[DFT (LDA)] LiBa2CuP2 (P-6m2), (11-20) surface, 8.6 Å film: CBM depth below vacuum = 2.43 eV
[BEEF-vdW] tetragonal Ta4CoP(1 0 1) slab (No. 124), 3.8 Å film: density of electronic states g(E) within roughly 0.2 eV on either side of the Fermi level = 1.027 states/eV per atom
[DFT (LDA)] post-perovskite CaSnO3(1 1 0) slab, 6.0 Å film (remark: doubtful: it includes the strain energy of another functional's geometry): γ_surf = 1.46 J/m2
[r²SCAN+SOC] trigonal Al4N2PAs (No. 156), C_As defect, 1 in 4: ΔE_sub = -0.56 eV
[hybrid DFT (HSE06)] cubic FeRhCoGa(1 1 0) slab (No. 216), 8.2 Å film (remark: doubtful: it includes the strain energy of another functional's geometry): γ_surf = 2.05 J/m2
[DFT (PBEsol)] rutile HfO2 (No. 136): atomic volume = 12.3 Å³/atom; vs lab value: HfO2 (P21/c): volume = 11.53 Å³/atom (diffraction)
[r²SCAN+SOC] triclinic MgZr5In6 (No. 2), Ti_Zr defect (next to 8 In, 1 Mg and 3 Zr), 1 in 10 (remark: doubtful: it includes the strain energy of another functional's geometry): ΔE_sub = 0.44 eV
[optPBE-vdW] ScPdCu3Ni (R3m): atomic volume = 13.8 Å³/atom
[hybrid DFT (HSE06)] tetragonal FePtCu2(1 1 0) slab (No. 99), 7.6 Å film: net magnetic moment μ = 0.91 μB/atom
[WC] tetragonal Na3TaS4 (No. 121): computed E_gap = 2.71 eV
[DFT (r2SCAN)] tetragonal Ti2NbSb (No. 123): density of electronic states g(E) within roughly 0.2 eV on either side of the Fermi level = 0.747 states/eV per atom, Fermi-surface average of vF = 3.305 10⁵ m/s
[PET-OMat-S (machine-learned potential)] monoclinic Hf2WTiTe8 (No. 12) (remark: doubtful: it includes the strain energy of another functional's geometry): E_f = -0.53 eV per atom